Computed values

AsNb2P (Imm2) by rSCAN (remark: doubtful) -> density of states within about 0.2 eV of the Fermi level 0.155 states/eV per atom, mean Fermi velocity 3.311 10⁵ m/s
BiNb2S4Sb (P-3m1), -1% (0001) biaxial strain by GGA-PBEsol -> density of states within about 0.2 eV of the Fermi level 0.256 states/eV per atom
Cu2NiZn (P4/mmm), under uniaxial strain of +3% in the [001] direction by GGA-PBE -> density of states within about 0.2 eV of the Fermi level 0.309 states/eV per atom, energy relative to the unstrained cell 3.925 meV/atom, uniaxial stress, positive in tension 3.435 GPa
AgCuInNi3 (P-6m2), external pressure of 2.5 GPa by GGA-PBEsol -> density of states within about 0.2 eV of the Fermi level 0.631 states/eV per atom
Ge3LaRh (I4mm), -2.4% (110) biaxial strain by AM05 -> density of states within about 0.2 eV of the Fermi level 0.354 states/eV per atom
layered perovskite O4RuSr2 (I4/mmm) by GGA-PBE -> density of states within about 0.2 eV of the Fermi level 0.507 states/eV per atom, spin polarisation near the Fermi level 9.48 %, largest spin moment on one atom 0.191 μB
LaMnZn2 (P4/mmm), under uniaxial strain of -1% in the [100] direction by GGA-PBEsol -> density of states within about 0.2 eV of the Fermi level 0.774 states/eV per atom, spin polarisation near the Fermi level -9.72 %, largest spin moment on one atom 3.323 μB, energy relative to the unstrained cell 0.160 meV/atom, uniaxial stress, positive in tension -0.289 GPa
Sb (P63/mmc) by GGA-PBE -> density of states within about 0.2 eV of the Fermi level 0.689 states/eV per atom, mean Fermi velocity 10.77 10⁵ m/s
CaGa2 (Fd-3m) by AM05 -> density of states within about 0.2 eV of the Fermi level 0.461 states/eV per atom
Ti (Fm-3m) by LAK -> density of states within about 0.2 eV of the Fermi level 1.479 states/eV per atom, mean Fermi velocity 3.310 10⁵ m/s, Drude plasma energy (mean over directions) 5.051 eV, resistivity times mean free path, ρλ (mean over directions) 7.067 10⁻¹⁶ Ω m² [expt.: Ti (P63/mmc): plasma energy = 2.52 eV (Drude fit by eye to infrared optical constants)]
RhRu (R-3m) by WC -> density of states within about 0.2 eV of the Fermi level 0.987 states/eV per atom, mean Fermi velocity 6.371 10⁵ m/s
L10 PdPt (P4/mmm), +1.5% (001) biaxial strain by PBE+SOC -> density of states within about 0.2 eV of the Fermi level 1.634 states/eV per atom, mean Fermi velocity 3.083 10⁵ m/s
CoPdRuSi6 (P3m1) by GGA-PBEsol -> density of states within about 0.2 eV of the Fermi level 0.345 states/eV per atom
La2TiRuO6 (P4/mmm), at 8 GPa by LDA -> density of states within about 0.2 eV of the Fermi level 0.287 states/eV per atom
La2Sb (I4/mmm), cell parameters taken from Ca2Sb by LDA (VWN) -> density of states within about 0.2 eV of the Fermi level 1.387 states/eV per atom
Fe3Ni3Pt2 (P4mm) by GGA-PBE -> density of states within about 0.2 eV of the Fermi level 0.849 states/eV per atom, spin polarisation near the Fermi level -53.32 %, largest spin moment on one atom 2.930 μB